Simulation summary

1. Pd, thin film exposing the (110) face, about 8 Å thick: GGA-PBE density of states within about 0.2 eV of the Fermi energy 2.431 states/eV per atom
2. K (Im-3m), (111) surface, 21.2 Å film: r²SCAN (remark: doubtful: the k-mesh, or the interpolation on it, may be too coarse) density of states within about 0.2 eV of the Fermi energy 0.828 states/eV per atom
3. orthorhombic Ag₃Sb (Pmmn), (100)-oriented surface, 4.9 Å film: GGA-PBE density of states within about 0.2 eV of the Fermi energy 0.210 states/eV per atom
4. orthorhombic Al₂NiCo (Pmc2₁), (010)-oriented surface, 14.8 Å film: GGA-PBEsol density of states within about 0.2 eV of the Fermi energy 0.583 states/eV per atom
5. CuPt-ordered Ga2AsSb (R3m): DFT-LDA (remark: doubtful) density of states within about 0.2 eV of the Fermi energy 0.028 states/eV per atom
6. TaC, thin film exposing the (110) face, about 9 Å thick, with Hf for the outermost Ta: GGA-PBEsol density of states within about 0.2 eV of the Fermi energy 0.376 states/eV per atom
7. CrB-type CaSi (Cmcm), (100)-oriented surface, 6.7 Å film: r²SCAN density of states within about 0.2 eV of the Fermi energy 0.738 states/eV per atom
8. trigonal Ti₂HfN₃ (P3̄m1), (101̄0)-oriented surface, 5.4 Å film: GGA-PBE density of states within about 0.2 eV of the Fermi energy 0.522 states/eV per atom
9. YTiGe (P4/nmm), (100) surface, 10.0 Å film: r²SCAN density of states within about 0.2 eV of the Fermi energy 1.150 states/eV per atom
10. HfTiSi4 (Amm2), (010) surface, 7.2 Å film: GGA-PBE density of states within about 0.2 eV of the Fermi energy 0.704 states/eV per atom
11. NiAs-type CrSe: GGA-PBE (remark: not the ground state) density of states within about 0.2 eV of the Fermi energy 0.576 states/eV per atom, spin polarization around the Fermi energy 36.17 %, highest spin moment of any atom 3.557 μB; vs lab value: ordered moment 2.9 μB (powder, for Cr, in the basal plane, neutron diffraction)
12. tetragonal Ni₂YB₂C (I4/mmm), (100)-oriented surface, 7.1 Å film: GGA-PBE density of states within about 0.2 eV of the Fermi energy 0.506 states/eV per atom
13. MnP-type PtSi: r²SCAN density of states within about 0.2 eV of the Fermi energy 0.213 states/eV per atom
14. orthorhombic ordered W₀.₅Mo₀.₅N (Imm2), (100)-oriented surface, 5.7 Å film: rev-vdW-DF2 (remark: doubtful) density of states within about 0.2 eV of the Fermi energy 0.385 states/eV per atom
15. monoclinic Zn₂SrN₂ (P2/m), (110)-oriented surface, 10.2 Å film: GGA-PBEsol density of states within about 0.2 eV of the Fermi energy 0.086 states/eV per atom
16. CoNi2Al3 (P4/mmm): GGA-PBE density of states within about 0.2 eV of the Fermi energy 0.486 states/eV per atom
17. rhombohedral ZrLaBr₂ (R3m), ultrathin sheet, 1 layer: vdW-DF-C09 density of states within about 0.2 eV of the Fermi energy 1.154 states/eV per atom
18. CdI2-type FeBr2 (P-3m1), sheet, 1 layer: r2SCAN+rVV10 density of states within about 0.2 eV of the Fermi energy 0.812 states/eV per atom, spin polarization around the Fermi energy -100 %, highest spin moment of any atom 3.577 μB
19. orthorhombic ordered W₀.₅Mo₀.₅ (Cmmm), (010)-oriented surface, 8.9 Å film: RPBE density of states within about 0.2 eV of the Fermi energy 0.799 states/eV per atom
20. trigonal Co₂Mn (P3̄m1), (0001)-oriented surface, 17.6 Å film: WC (remark: doubtful) density of states within about 0.2 eV of the Fermi energy 1.570 states/eV per atom
21. tetragonal NiCo₂Si₆ (I4/mmm), (100)-oriented surface, 7.6 Å film: r2SCAN+rVV10 density of states within about 0.2 eV of the Fermi energy 0.495 states/eV per atom
22. hexagonal WN (P6₃mc), (112̄0)-oriented surface, 7.2 Å film: GGA-PBEsol density of states within about 0.2 eV of the Fermi energy 0.429 states/eV per atom
23. tetragonal NiPtGeSi (P4mm), (110)-oriented surface, 9.4 Å film: optB88-vdW density of states within about 0.2 eV of the Fermi energy 0.252 states/eV per atom
24. monoclinic MgSb₂ (P2₁/m), (001)-oriented surface, 8.4 Å film: GGA-PBEsol density of states within about 0.2 eV of the Fermi energy 0.401 states/eV per atom
25. half-Heusler MnNiSb, (110)-oriented surface, 8.2 Å film: GGA-PBEsol density of states within about 0.2 eV of the Fermi energy 0.374 states/eV per atom, highest spin moment of any atom 3.777 μB
26. tetragonal WSi₂ (I4/mmm), (001)-oriented surface, 7.8 Å film: WC density of states within about 0.2 eV of the Fermi energy 0.635 states/eV per atom
27. NiTaB₂, thin film exposing the (001) face, about 8 Å thick, with Pt for the outermost Ni: GGA-PBEsol density of states within about 0.2 eV of the Fermi energy 0.444 states/eV per atom
28. Ag (Fm-3m): GGA-PBE density of states within about 0.2 eV of the Fermi energy 0.254 states/eV per atom, average vF 14.69 10⁵ m/s
29. orthorhombic CoReP (Pnma), (010)-oriented surface, 5.7 Å film: DFT-LDA density of states within about 0.2 eV of the Fermi energy 1.162 states/eV per atom
30. trigonal VS₂ (P3̄m1): PBE+D3(BJ) density of states within about 0.2 eV of the Fermi energy 0.686 states/eV per atom, average vF 3.404 10⁵ m/s
31. tetragonal ordered Si₀.₅Ge₀.₅C (P4/mmm), (110)-oriented surface, 8.5 Å film: GGA-PBE (remark: doubtful) density of states within about 0.2 eV of the Fermi energy 0.374 states/eV per atom
32. cubic AgAl₃ (Pm3̄m), (111)-oriented surface, 7.0 Å film: GGA-PBE density of states within about 0.2 eV of the Fermi energy 0.375 states/eV per atom